Calculated properties

Within DFT-r2SCAN, the Zr-In-Ga compound ZrIn2Ga (I4/mmm, tetragonal) is found to have a unit-cell parameter a of 4.106 Å, a unit-cell edge length c of 9.786 Å, a D_calc of 7.861 g/cc, an avg. NN distance r_NN of 2.904 Å, a shortest Ga–neighbor distance in the first coordination shell of 2.904 Å and a maximum first-shell Ga–neighbour separation r_max of 3.194 Å.
Within DFT-HSE06, BaHBrCl (Pm, monoclinic) (pressure: 1 GPa) is found to have a unit-cell parameter a of 5.277 Å, a unit-cell edge length b of 5.328 Å, a unit-cell edge length c of 7.516 Å, a D_calc of 3.988 g/cc, an avg. NN distance r_NN of 2.489 Å and a shortest Br–neighbor distance in the first coordination shell of 2.864 Å.
Within DFT-r2SCAN, magnesium tantalum nitride (Mg3TaN3) (Cmcm, orthorhombic) is found to have a unit-cell parameter a of 7.817 Å, a unit-cell edge length b of 10.60 Å, a unit-cell edge length c of 4.426 Å, a D_calc of 5.361 g/cc, an avg. NN distance r_NN of 2.024 Å and a shortest N–neighbor distance in the first coordination shell of 1.916 Å.
TlCu2InCl6 (R-3) (at 4 GPa) was studied in DFT-HSE06, where its unit-cell parameter a equals 6.805 Å, its unit-cell edge length c equals 18.06 Å, its D_calc equals 4.533 g/cc, its avg. NN distance r_NN equals 2.331 Å, its shortest Tl–neighbor distance in the first coordination shell equals 3.030 Å and its maximum first-shell Tl–neighbour separation r_max equals 3.030 Å.
Within DFT-r2SCAN, half-Heusler TiPtGe (F-43m, cubic) (uniaxially strained by -1% along [111]) is found to have a unit-cell parameter a of 5.941 Å, a D_calc of 9.997 g/cc, an avg. NN distance r_NN of 2.561 Å, a shortest Ge–neighbor distance in the first coordination shell of 2.562 Å, a maximum first-shell Ge–neighbour separation r_max of 2.576 Å and an average transverse strain of 0.278 %. In the lab, unstrained TiPtGe (F-43m) shows a = 5.935 Å (powder, diffraction).
Within DFT-r2SCAN, magnesium zinc sulfide (MgZnS2) (P3m1, trigonal) (+2.4% isotropic strain within the (0001) plane) is found to have a unit-cell parameter a of 4.000 Å, a unit-cell edge length c of 6.264 Å, a D_calc of 2.943 g/cc, an avg. NN distance r_NN of 2.381 Å, a shortest Zn–neighbor distance in the first coordination shell of 2.340 Å and a maximum first-shell Zn–neighbour separation r_max of 2.412 Å.
Within DFT-r2SCAN, Pb3Sn2Se2Te3 (R3m, rhombohedral) is found to have a unit-cell parameter a of 4.475 Å, a unit-cell edge length c of 54.76 Å, a D_calc of 7.345 g/cc and an avg. NN distance r_NN of 3.129 Å.
BeZn4S3Te2 (R3m) was studied in DFT-HSE06, where its unit-cell parameter a equals 3.971 Å, its unit-cell edge length c equals 48.95 Å, its D_calc equals 4.635 g/cc, its avg. NN distance r_NN equals 2.394 Å, its shortest Zn–neighbor distance in the first coordination shell equals 2.324 Å and its maximum first-shell Zn–neighbour separation r_max equals 2.609 Å.
fluorite-type barium difluoride was studied in DFT-r2SCAN, where its unit-cell parameter a equals 6.187 Å, its D_calc equals 4.918 g/cc, its avg. NN distance r_NN equals 2.679 Å, its shortest Ba–neighbor distance in the first coordination shell equals 2.679 Å and its maximum first-shell Ba–neighbour separation r_max equals 2.679 Å. Experiment gives BaF2 (Fm-3m) a = 6.2 Å (298 K) and a density of 4.89 g/cm³ (undoped).
the Rb-Mg-Bi compound RbMgBi (P4/nmm, tetragonal) (-1.5% isotropic strain within the (110) plane) was studied in DFT-HSE06, where its unit-cell parameter a equals 4.957 Å, its unit-cell edge length c equals 8.608 Å, its D_calc equals 5.006 g/cc, its avg. NN distance r_NN equals 3.234 Å, its shortest Rb–neighbor distance in the first coordination shell equals 3.714 Å and its maximum first-shell Rb–neighbour separation r_max equals 3.917 Å.
CuPS (Pnma) was studied in DFT-r2SCAN, where its unit-cell parameter a equals 11.08 Å, its unit-cell edge length b equals 3.548 Å, its unit-cell edge length c equals 5.282 Å, its D_calc equals 4.050 g/cc and its avg. NN distance r_NN equals 2.144 Å.
the La-Hf compound La4Hf (R-3m, rhombohedral) (pressure: 2 GPa) was studied in DFT-r2SCAN, where its unit-cell parameter a equals 3.494 Å, its unit-cell edge length c equals 43.49 Å, its D_calc equals 7.951 g/cc, its avg. NN distance r_NN equals 3.407 Å and its mean Hf-site bond distance (CN = 12) equals 3.422 Å.
Within DFT-HSE06, Sr2CoZnO2Se2 (P3m1, trigonal) (remark: not the ground state) is found to have a unit-cell parameter a of 4.028 Å, a unit-cell edge length c of 11.79 Å, a D_calc of 4.909 g/cc, an avg. NN distance r_NN of 2.171 Å, a shortest Se–neighbor distance in the first coordination shell of 2.491 Å and a maximum first-shell Se–neighbour separation r_max of 2.516 Å.
Heusler ScCo2Sn was studied in DFT-PBEsol, where its unit-cell parameter a equals 6.117 Å, its D_calc equals 8.169 g/cc and its avg. NN distance r_NN equals 2.649 Å. In experiments on it, a = 6.19 Å (298 K).
Within DFT-HSE06, magnesium mercury telluride (Mg2HgTe3) (Cc, monoclinic) is found to have a unit-cell parameter a of 7.952 Å, a unit-cell edge length b of 13.77 Å, a unit-cell edge length c of 7.970 Å, a D_calc of 5.106 g/cc, an avg. NN distance r_NN of 2.803 Å and a cell angle beta (conventional cell) of 109.6 °.
Within DFT-PBEsol, gold gallium telluride (AuGaTe2) (I-42d, tetragonal) (uniaxially strained by +2.4% along [110]) is found to have a unit-cell parameter a of 6.283 Å, a unit-cell edge length c of 12.05 Å, a D_calc of 7.287 g/cc, an avg. NN distance r_NN of 2.665 Å, a shortest Ga–neighbor distance in the first coordination shell of 2.652 Å and a maximum first-shell Ga–neighbour separation r_max of 2.666 Å.
potassium cadmium tin sulfide (K2CdSnS4) (I-4, tetragonal) (pressure: 1 GPa) was studied in DFT-r2SCAN, where its unit-cell parameter a equals 7.286 Å, its unit-cell edge length c equals 8.331 Å, its D_calc equals 3.286 g/cc, its avg. NN distance r_NN equals 2.606 Å, its shortest Cd–neighbor distance in the first coordination shell equals 2.525 Å and its maximum first-shell Cd–neighbour separation r_max equals 2.525 Å. Experimentally, K2CdSnS4 (monoclinic) at ambient pressure has a density of 3.209 g/cm³ (calculated from lattice parameters, X-ray).
the Ni-Pt-Pd-Bi compound NiPtPd8Bi2 (C2/m, monoclinic) (pressure: 6 GPa) was studied in DFT-r2SCAN, where its unit-cell parameter a equals 9.241 Å, its unit-cell edge length b equals 8.447 Å, its unit-cell edge length c equals 4.859 Å, its D_calc equals 13.56 g/cc, its avg. NN distance r_NN equals 2.755 Å and its shortest Ni–neighbor distance in the first coordination shell equals 2.749 Å.
scandium indium nitride (Sc2InN3) (Immm, orthorhombic) was studied in DFT-r2SCAN, where its unit-cell parameter a equals 3.238 Å, its unit-cell edge length b equals 4.567 Å, its unit-cell edge length c equals 9.643 Å, its D_calc equals 5.746 g/cc, its avg. NN distance r_NN equals 2.244 Å and its shortest N–neighbor distance in the first coordination shell equals 2.225 Å.
NbV2 (I41/amd) was studied in DFT-r2SCAN, where its unit-cell parameter a equals 5.037 Å, its unit-cell edge length c equals 7.133 Å, its D_calc equals 7.149 g/cc, its avg. NN distance r_NN equals 2.664 Å and its avg. distance from Nb to its 16 NNs equals 2.987 Å.
Al5As3Sb2 (Imm2, orthorhombic) was studied in DFT-r2SCAN, where its unit-cell parameter a equals 4.157 Å, its unit-cell edge length b equals 20.84 Å, its unit-cell edge length c equals 5.856 Å, its D_calc equals 3.949 g/cc, its avg. NN distance r_NN equals 2.499 Å and its shortest Al–neighbor distance in the first coordination shell equals 2.461 Å.
AgAu2TeSe3I (Cm, monoclinic) was studied in DFT-r2SCAN, where its unit-cell parameter a equals 9.935 Å, its unit-cell edge length b equals 8.452 Å, its unit-cell edge length c equals 5.636 Å, its D_calc equals 7.046 g/cc, its avg. NN distance r_NN equals 2.555 Å and its cell angle beta (conventional cell) equals 98.47 °.
the Ca-Ag-Cu compound CaAgCu4 (F-43m, cubic) was studied in DFT-r2SCAN, where its unit-cell parameter a equals 7.110 Å, its D_calc equals 7.433 g/cc and its avg. NN distance r_NN equals 2.646 Å.
ZrV2B2 (I4/mmm) was studied in DFT-PBEsol, where its unit-cell parameter a equals 3.387 Å, its unit-cell edge length c equals 9.917 Å, its D_calc equals 6.267 g/cc and its avg. NN distance r_NN equals 2.149 Å.